Formula	Space group	System	experiment	Method	Remark	Magnetic moment [Bohr magnetons per atom]
Mn2SeTe	P2/m	+1.5% uniaxial strain along [001]	-	PBEsol	-	0.0
NiFe₄	#69	-1.5% equibiaxial strain in (001), other strain components zero	unstrained Fe0.8Ni0.2 (alloy): saturation moment per atom = 2.22 μB	LDA	-	1.6
V₂Te₃	#148	-	-	optB86b-vdW	-	0.8
nickel carbonate	#167	biaxially strained by +1% in the (0001) plane	-	r2SCAN	-	0.0
TiFeLa₂O₆	#123	in the La₂FeAlO₆ lattice	-	PBE	doubtful	0.2
GaFeCo₂	#225	-	saturation moment per atom = 1.292 μB	r2SCAN	-	1.3
Ba2CoMoO6	Fm-3m	-	-	HSE03	-	0.3
OsVCa₂O₆	#14	-	-	r2SCAN	-	0.1
manganese phosphorus trisulfide	#12	biaxially strained by +1.5% in the (001) plane	-	rev-vdW-DF2	-	0.0
Ti₂TaBa₃O₉	#123	-4.5% strain along the [100] axis, no transverse cell relaxation	-	PBE	-	0.0
tetracobalt nitride	#215	-	-	PBE	doubtful	0.9
Li4Co3OF8	Cm	+2% biaxial strain in the (100) plane, other dimensions held	-	PBEsol	-	0.6
AlCrBr₆	-	two-dimensional structure	-	HSE06	-	0.4
Mn₃CoLi₂O₈	#160	biaxially strained by -1% in the (0001) plane	-	PBEsol	-	0.4
nickel niobate	#2	-	-	vdW-DF-C09	-	0.2
Sn₂CuCd₃O₈	#6	-	-	PBEsol	-	0.1